How well do first-principles methods describe Li3Gd(BO3)2 (P21/c)?

Volume
- experiment: 10.52 Å³/atom (diffraction)
- calculated, DFT-r2SCAN: 10.44 Å³/atom